Simulation summary

formula & space group & system & expt. & theory & remark & result \\
\hline
HgGaAlO4 & R3m & (11-20) surface, 6.3 Å film & - & LDA & - & ionization potential 6.66 eV \\
CeAl3 & Pm-3m & - & - & r²SCAN+SOC & doubtful & density of states within about 0.2 eV of the Fermi level 1.426 states/eV per atom; mean Fermi velocity 1.978 10⁵ m/s \\
rock-salt ScN & Fm-3m & Ti substituting for Sc, 3.7% Ti & undoped ScN (rock salt, Fm-3m): band gap = 1.2 eV (ARPES) & r²SCAN+D3(BJ)-ATM & - & theoretical widest gap near the Fermi level 0.262 eV; theoretical gap between filled and empty levels 0.000 eV \\
tetragonal HfZrO4 & I41/a, no. 88 & - & - & RPBE & - & theoretical band gap 4.47 eV \\
SrHfRu4Si4 & C2/m & (010) surface, 8.3 Å film & - & PBEsol & - & work function 4.29 eV \\
ZrO2 & - & (001) film, about 14 Å thick, with Se for the outermost O & - & PBE & - & electron affinity 4.50 eV \\
tetragonal AgInSe2 & - & neutral Se antisite on the Ag site, supercell of 32 atoms & - & r²SCAN+rVV10 & - & net spin moment of the cell 1 μB; largest spin moment on one atom 0.360 μB \\
Sc2F3Br3 & R3 & sheet, 5 layers & - & PBE+D3(BJ) & doubtful & electron affinity 3.17 eV \\
fluorite CdF2 & Fm-3m, no. 225 & (111) facet, thickness t = 6.3 Å & CdF2 (fluorite, Fm-3m): electron affinity = 4 eV (single crystal, photoemission yield) & HSE06@PBE & - & electron affinity 4.77 eV \\
ScInGa2O6 & P-3m1 & (10-10) surface, 5.7 Å film & - & PBEsol & - & ionization potential 6.72 eV \\
MgHgS2 & R3m & (11-20) surface, 8.3 Å film & - & PBE & - & ionization potential 6.12 eV \\
ZrTi3O8 & Pm & - & - & GW (G₀W₀@PBE) & - & theoretical band gap 5.12 eV \\
tetragonal Li4NH & I41/a, no. 88 & - & volume = 9.79 Å³/atom (293 K, diffraction) & r2SCAN & - & volume 9.5 Å³ per atom \\
Td-WTe2 & - & sheet, 2-layer slab & WTe2 (Pmn21): work function = 4.9 eV ((001) face, laser ARPES) & LDA & - & work function 4.64 eV \\
beta-Si3N4 & P63/m & - & density = 3190 kg/m³ (β, theoretical pore-free density), a = 7.608, c = 2.911 Å (β (hP14)) & PBE & - & density 3.130 g/cm³; mean distance to the nearest neighbour 1.745 Å; lattice constant a 7.664 Å; lattice constant c 2.926 Å; mean distance from Si to its 4 nearest neighbours 1.747 Å \\
MgSnN2 & P-6m2 & (11-20) surface, 3.7 Å film & - & WC & - & ionization potential 4.65 eV \\